{"compound": "Ba2CoOsO6", "space_group": "Fm-3m", "method": "DFT-PBEsol", "mass density [g/cm3]": 8.129, "average nearest-neighbor distance [Å]": 2.128, "a-axis length [Å]": 7.971, "⟨d⟩ from the Co site to its 4 NNs [Å]": 2.043}
{"compound": "SC16 GaAs", "method": "GFN1-xTB (tight binding)", "cell volume per atom [Å³/atom]": 22.1, "experiment": "GaAs (F-43m): volume 22.59 Å³/atom (diffraction)"}
{"compound": "C16H8N2", "space_group": "P-1", "system": "at 1 GPa", "method": "HSE06+D3", "a-axis length [Å]": 3.727, "lattice constant b [Å]": 8.173, "length of lattice vector c [Å]": 8.899, "mass density [g/cm3]": 1.493, "average nearest-neighbor distance [Å]": 1.167, "min. N–1NN distance [Å]": 1.156, "experiment": "C16H8N2 (P-1): a = 3.798, b = 8.391, c = 9.099 Å (103 K, X-ray diffraction, on the paper's own axes)"}
{"compound": "RuAg2Cu3", "space_group": "P3m1", "system": "+2.4% biaxial strain in the (0001) plane", "method": "r²SCAN-L", "calculated energy gap [eV]": 0.00}
{"compound": "Tl2AsBi", "space_group": "I-42d", "system": "+1.2% biaxial strain in the (110) plane", "method": "DFT-PBEsol", "electronic DOS in a window of about ±0.2 eV centered on the Fermi energy [states/eV per atom]": 0.182, "energy difference ΔE with respect to the unstrained lattice [meV/atom]": 1.761, "direction-averaged in-plane stress σ_ip (positive for tension) [GPa]": 0.685}
{"compound": "Ti5Te4", "space_group": "I4/m", "method": "DFT-r2SCAN", "cell volume per atom [Å³/atom]": 21.7, "experiment": "volume 21.65 Å³/atom (diffraction)"}
{"compound": "Ta3VC4", "space_group": "Pm-3m", "system": "+1.6% uniaxial strain along [001]", "method": "TASK", "electronic DOS in a window of about ±0.2 eV centered on the Fermi energy [states/eV per atom]": 0.429}
{"compound": "Li2SrNb2O7", "space_group": "I4/mmm", "system": "+1% biaxial strain in the (001) plane", "method": "DFT-PBEsol", "energy difference ΔE with respect to the unstrained lattice [meV/atom]": 2.359, "direction-averaged in-plane stress σ_ip (positive for tension) [GPa]": 3.321}
{"compound": "Cd2ZnSe2Te", "space_group": "P3m1", "method": "HSEsol", "absorption edge at α = 10 μm⁻¹ [eV]": 2.891, "optical reflectance for 589 nm light [%]": 22.39, "refractive index at a wavelength of 589 nm": 2.780, "optical extinction coefficient at a wavelength of 589 nm": 0.197, "refractive index at a wavelength of 193 nm": 1.694, "optical extinction coefficient at a wavelength of 193 nm": 1.938}
{"compound": "K3NbSe2Te2", "space_group": "Fmm2", "method": "TM", "remark": "doubtful: it includes the strain energy of another functional's geometry", "formation energy from the elements [eV atom⁻¹]": -0.95}
{"compound": "SrLaCd2Si2", "space_group": "Pmma", "method": "SevenNet-l3i5 (machine-learned potential)", "remark": "without LO-TO splitting", "top zone-centre optical mode [1/cm]": 263}
{"compound": "AsIn2AlO6", "space_group": "R3", "method": "CHGNet 0.3.0 (machine-learned potential)", "remark": "without LO-TO splitting", "top zone-centre optical mode [1/cm]": 668}